W₇Nb [Pm3̄, No. 200] by PET-OMAD-S (machine-learned potential) => formation energy from the elements 0.13 eV/atom
Zr₂TaSbN₄ [P6̄m2, No. 187] by DFT-r2SCAN (remark: without LO-TO splitting) => maximum zone-center phonon frequency (no LO-TO splitting) 664 cm-1
CSi₃ [P3m1, No. 156] by DFT-PBEsol => C13 92.18 GPa, C33 309.1 GPa, C44 64.29 GPa, VRH Poisson's ratio 0.285, hardness (Vickers, empirical estimate) 8.246 GPa, longitudinal wave velocity of the polycrystalline aggregate 8.119 km s⁻¹
LiCu [P4/mmm] by PET-OMAD-S (machine-learned potential) => cell volume per atom 12.3 A^3/atom
cubic ReO₃, at 20 GPa by rev-vdW-DF2 => Fermi velocity averaged over the Fermi surface 8.941 10⁵ m/s
PbHgO₂ [R3̄m, No. 166] by DFT-PBEsol => ρ 8.961 g cm⁻³, mean nearest-neighbour distance 2.109 angstrom, unit-cell edge length a 3.816 angstrom, unit cell dimension c 19.39 angstrom, average of the 6 shortest interatomic distances from the Pb site 2.541 angstrom
rock-salt BaTe [Fm-3m], +2% biaxial strain in the (001) plane by DFT-PBEsol => bulk modulus K 27 GPa [measured: unstrained BaTe (rock-salt, Fm-3m): bulk modulus = 30.5 GPa]
Ag3In [Pmm2] by PBE+D3(BJ) => electronic density of states near the Fermi level (within about 0.2 eV) 0.286 states/eV per atom
rock-salt ZrC [Fm-3m] by PET-OMAD-S (machine-learned potential) => Hill-averaged shear modulus GH 141.1 GPa, Young's modulus (Voigt–Reuss–Hill average) 351.3 GPa, C11 493.0 GPa, C12 97.92 GPa, C44 112.3 GPa, VRH Poisson's ratio 0.245 [measured: shear modulus = 173 GPa (face-centred cubic), Young's modulus = 400 GPa (B1), C11 = 472 GPa (single crystal, 298 K, carbon-deficient, ZrC0.89 to ZrC0.94), C12 = 98.7 GPa (single crystal, 298 K, carbon-deficient, ZrC0.89 to ZrC0.94), C44 = 159.3 GPa (rock salt, single crystal), Poisson's ratio = 0.196]
body-centered cubic Na, at 4 GPa by revTPSS => electronic density of states near the Fermi level (within about 0.2 eV) 0.394 states/eV per atom, Fermi velocity averaged over the Fermi surface 11.28 10⁵ m/s
zincblende InP, +2.4% uniaxial strain along [111] by DFT-PBE => hole effective mass mh* harmonically averaged over directions 0.076 m_0, strain energy per atom 4.719 meV atom⁻¹, stress along the uniaxial loading direction (positive for tension) 2.396 GPa [measured: unstrained InP (F-43m): hole mass = 0.4 m_e (298 K)]
rocksalt TiC [Fm3̄m, No. 225] by DFT-r2SCAN => cell volume per atom 10.2 A^3/atom [measured: volume = 10.13 Å³/atom (diffraction)]
Ni3In2S2 [R-3m] by DFT-r2SCAN => cell volume per atom 16.1 A^3/atom
CaC₂-I by SevenNet-l3i5 (machine-learned potential) => cell volume per atom 16.2 A^3/atom [measured: CaC2 (P-1): volume = 16.32 Å³/atom (diffraction)]
α-Sn [Fd3̄m, No. 227], -2% uniaxial strain along [111] by DFT-PBE => cell volume per atom 36.9 A^3/atom [measured: unstrained Sn (Fd-3m): volume = 34.19 Å³/atom (diffraction)]
BaPbF₄ [P4/mmm, No. 123] by DFT-PBEsol => Hill-averaged shear modulus GH 24.67 GPa, Young's modulus (Voigt–Reuss–Hill average) 66.19 GPa, largest normal-mode wavenumber at the simulation cell's Brillouin-zone center 326.6 cm-1, alloy formation enthalpy from the Fm3̄m parent compounds PbF₂ and BaF₂ 5.385 meV atom⁻¹, VRH Poisson's ratio 0.341, longitudinal wave velocity of the polycrystalline aggregate 3.992 km s⁻¹
β-HgS [F4̄3m, No. 216] by DFT-HSE06 => calculated minimum vertical band gap 0.433 eV [measured: HgS (F-43m): optical gap = 0.54 eV (film, absorption edge from transmission and reflection)]
gersdorffite-P213 (NiAsS) by DFT-PBEsol => formation energy from the elements -0.42 eV/atom
wurtzite InN [P63mc], at 3 GPa by DFT-PBEsol => Hill-averaged shear modulus GH 52.91 GPa, Young's modulus (Voigt–Reuss–Hill average) 142.0 GPa, C11 227.6 GPa, C12 122.7 GPa, C13 103.3 GPa, C33 234.1 GPa [measured: InN (P63mc): C11 = 225 GPa (film, grazing-incidence inelastic x-ray scattering), C13 = 108 GPa (film, grazing-incidence inelastic x-ray scattering), C33 = 265 GPa (film, grazing-incidence inelastic x-ray scattering); InN (P63mc) at ambient pressure: C12 = 104 GPa (298 K)]
Sr₃SnTe₄ [Pm3̄m, No. 221] by PET-OMAD-S (machine-learned potential) => formation energy from the elements -1.37 eV/atom
rocksalt SrSe by DFT-r2SCAN => cell volume per atom 30.9 A^3/atom [measured: volume = 30.23 Å³/atom (diffraction)]
B11 TiAg [P4/nmm, No. 129] by PET-OMAD-S (machine-learned potential) => cell volume per atom 16.5 A^3/atom [measured: TiAg (P4/mmm): volume = 17.17 Å³/atom (diffraction)]
TiNbC₂ [P4/mmm, No. 123] by DFT-PBE => cell volume per atom 10.8 A^3/atom
6H-SiC [P63mc], +0.8% biaxial strain in the (11-20) plane by GFN1-xTB (tight binding) => strain energy per atom 2.021 meV atom⁻¹, average of the two in-plane principal stresses (tension taken as positive) 3.554 GPa